Calculated properties

NdBi15SbOSe10 (space group Pm) | r2SCAN+rVV10 | theoretical density 8.16 g/cm^3 | energy above the convex hull of competing phases 67 meV per atom | density of states at the Fermi level 0.16 per eV per atom
tetragonal Ca1 Mg1 O8 W2 (space group No. 118) | an estimate of Ce³⁺'s light (r2SCAN+U ΔSCF and a learned potential's force constants, scaled to measurement) | predicted energy of the 5d–4f luminescence of Ce³⁺ 3.28 eV
(213̄4)-oriented rhombohedral K1 O2 Tl1 surface (space group No. 166) | r²SCAN | surface energy γ 0.59 J/m^2
filled skutterudite BaRu₄Sb₁₂ | r²SCAN | shear modulus μ 57 GPa | elastic modulus 143 GPa
tetragonal ordered Ta₂Se₀.₅S₀.₅ (space group No. 129) | LDA | bulk modulus B 105 GPa
orthorhombic Al2 Ge1 Mg1 P4 (space group No. 31) | HSE | calculated min. direct gap 2.49 eV
(0001)-oriented trigonal O9 Sb2 Zn4 surface (space group No. 165) | r²SCAN | surface energy γ 0.70 J/m^2
Lu2Hf2N (space group P-3m1) | r²SCAN | theoretical density 11.84 g/cm^3 | energy above the convex hull of competing phases 135 meV per atom | atomisation energy per atom 5.94 eV/atom | density of states at the Fermi level 0.63 per eV per atom
monoclinic K2 Mg1 Sn1 (space group No. 11) | r²SCAN | net magnetization 0.00 Bohr magnetons per atom
InPO4 (space group Pmn21) | r²SCAN | bulk modulus B 56 GPa [experiment: InPO4 (Cmcm): bulk modulus = 97 GPa (powder, synchrotron XRD in a diamond anvil cell)]
(011̄3)-oriented trigonal Al2 Ca2 Cu1 Si3 surface (space group No. 156) | GGA-PBEsol | surface energy γ 0.96 J/m^2
(101̄1)-oriented rhombohedral Mo3 S4 surface (space group No. 148) | RPBE | H adsorption energy (RPBE) 0.20 eV | *OH adsorption energy ΔE from RPBE -0.03 eV | RPBE-calculated ΔE_ads(H) − ΔE_ads(OH) 0.23 eV
hexagonal lanthanum oxysulfide (space group No. 164) | r²SCAN | net magnetization 0.00 Bohr magnetons per atom
orthorhombic ordered Sn₀.₇Ge₀.₃O₂ (space group No. 65) | the study of doping limits (r2SCAN, against HSE06's band edges) | n-type doping limit below the CBM -1.81 eV
monoclinic La3 O7 (space group No. 8) | r²SCAN | calculated band-gap energy 0.51 eV
orthorhombic Ge2 Hg1 O7 Tl1 (space group No. 74) | r²SCAN | formation enthalpy -1.15 eV/atom